Simulation summary

1. LaRuPd2Al4 [R-3m], neutral N interstitial, 32-atom cell: optB88-vdW density of electronic states g(E) within roughly 0.4 eV on either side of the Fermi level 0.371 states/eV per atom
2. Ag2GeS3 [Cmc21], Cd(Ag) defect, 25% Cd substitution: r2SCAN meta-GGA calculated largest energy gap near the Fermi level 1.214 eV, calculated HOMO-LUMO gap 0.000 eV [measured: Ag2GeS3 (Cmc21): optical gap = 2.04 eV (extrapolated as for an indirect gap, at an unstated temperature, by diffuse reflectance, on a polycrystalline sample)]
3. Rh2AgSi [P4/mmm], (110) surface, 6.1 Å film: HSE06 hybrid DFT (remark: doubtful: it includes the strain energy of another functional's geometry) surface formation energy 1.6 J m-2
4. Pb7S3Se4 [C2/m]: r2SCAN meta-GGA a-axis lattice constant 18.77 Å, b 4.308 Å, cell length c 10.55 Å
5. Hf4ZrSTe9, neutral Te vacancy (site 7 of 9) in a sheet, 30-atom cell, from the pure elements: GAM (remark: doubtful: it includes the strain energy of another functional's geometry) E_f 1.6 eV
6. Ca2AuGe2 [C2/m], Ti(Ca) defect (11-fold site), 1/12 substitution: r²SCAN+SOC (remark: doubtful: it includes the strain energy of another functional's geometry) ΔE_sub 1.8 eV
7. ZrTiSe3Te [Pm], As substituting for Te (next to 2 Ti and 1 Zr), 1 in 4: TM density of electronic states g(E) within roughly 0.4 eV on either side of the Fermi level 0.318 states/eV per atom
8. Hf3ZrN2 [C2/m], C(N) defect (next to 4 Hf and 2 Zr), 1/12 substitution: r²SCAN+rVV10 ΔE_sub 2.0 eV
9. ZnAs2(001) surface [P21/c], 7.8 Å thin film: HSE12 calculated bandgap energy 1.6 eV [measured: bulk ZnAs2 (monoclinic, P21/c): band gap = 1.05 eV (exciton optical spectroscopy)]
10. HfZrRuSi2 [C2/m]: r2SCAN meta-GGA mean nearest-neighbour (NN) distance of ruthenium for a coordination number of 4 2.382 Å
11. TiCuAl6 [P4/mmm]: SCAN density of electronic states g(E) within roughly 0.4 eV on either side of the Fermi level 0.490 states/eV per atom
12. PtPd4Bi [C2/m]: HSE06 hybrid DFT density of electronic states g(E) within roughly 0.4 eV on either side of the Fermi level 0.486 states/eV per atom
13. La3Al2Ga2 [Immm]: DFT (PBEsol) volume per atom 26 A^3/atom
14. Rh5Pd [P4/mmm], (110) surface, 7.6 Å film: vdW-DF workfunction 5.0 eV
15. Ta5Co [C2/m]: DFT (PBEsol) ΘD (elastic) 286.0 K
16. Ti2GaC [R3m], (11-20) surface, 9.1 Å film: r2SCAN meta-GGA density of electronic states g(E) within roughly 0.2 eV on either side of the Fermi level 0.672 states/eV per atom